Computed values

Task: estimate the DFT (PBE) result for a sheet of PI3 (remark: without LO-TO splitting).
Answer: highest Γ-point phonon frequency 301 1/cm

Task: estimate the r2SCAN meta-GGA result for Ga2AlAs2Sb [Imm2] (-0.75% uniaxial strain along [100]) (remark: without LO-TO splitting).
Answer: highest Γ-point phonon frequency 364 1/cm

Task: estimate the r2SCAN meta-GGA result for GeN₂OSi [Cm] (remark: without LO-TO splitting).
Answer: highest Γ-point phonon frequency 1008 1/cm

Task: estimate the rigid-ion Morse (force field) result for tetragonal BaTiO3 [P4mm] (at 2 GPa) (remark: doubtful; without LO-TO splitting).
Answer: highest Γ-point phonon frequency 654 1/cm
Experimentally, BaTiO3 (P4mm) at ambient pressure has a highest zone-centre phonon of 515 cm⁻¹ (single crystal, Raman).

Q: What does GFN1-xTB (tight binding) give for zinc-blende Si₀.₅Ge₀.₅ (-1.5% biaxial strain parallel to (001)) (remark: without LO-TO splitting)?
A: The highest Γ-point phonon frequency is 343 1/cm.
Measurements on Si0.5Ge0.5 (diamond-type random alloy, Fd-3m) find a highest zone-centre phonon of 490 cm⁻¹ (film, 300 K, Raman scattering).

Q: What does MACE-MPA-0+D3(BJ) (machine-learned potential) give for ordered Ga₀.₇₅Al₀.₂₅As [P3m1] (uniaxially strained by +0.75% along [0001]) (remark: without LO-TO splitting)?
A: The highest Γ-point phonon frequency is 343 1/cm.

Task: estimate the MACE-MPA-0 (machine-learned potential) result for ordered InP₀.₆As₀.₄ [I4̄m2] (remark: without LO-TO splitting).
Answer: highest Γ-point phonon frequency 313 1/cm

Q: What does PBE+D3 give for Sn2GeSi [P-4m2] (remark: without LO-TO splitting)?
A: The highest Γ-point phonon frequency is 318 1/cm.

Q: What does DFT (PBEsol) give for rock-salt YSb [Fm-3m] (remark: without LO-TO splitting)?
A: The highest Γ-point phonon frequency is 170 1/cm.

Q: What does PET-MAD-S 1.6 (machine-learned potential) give for B2 AuZn [Pm3̄m] (+1% biaxial strain parallel to (001)) (remark: without LO-TO splitting)?
A: The highest Γ-point phonon frequency is 133 1/cm.

Q: What does MACE-MPA-0 (machine-learned potential) give for Cd2MnSiO6 [Fm-3m] (remark: not the ground state; without LO-TO splitting)?
A: The highest Γ-point phonon frequency is 752 1/cm.

Q: What does MACE-MPA-0+D3(BJ) (machine-learned potential) give for ordered Ga₀.₂Al₀.₈As [Imm2] (remark: without LO-TO splitting)?
A: The highest Γ-point phonon frequency is 349 1/cm.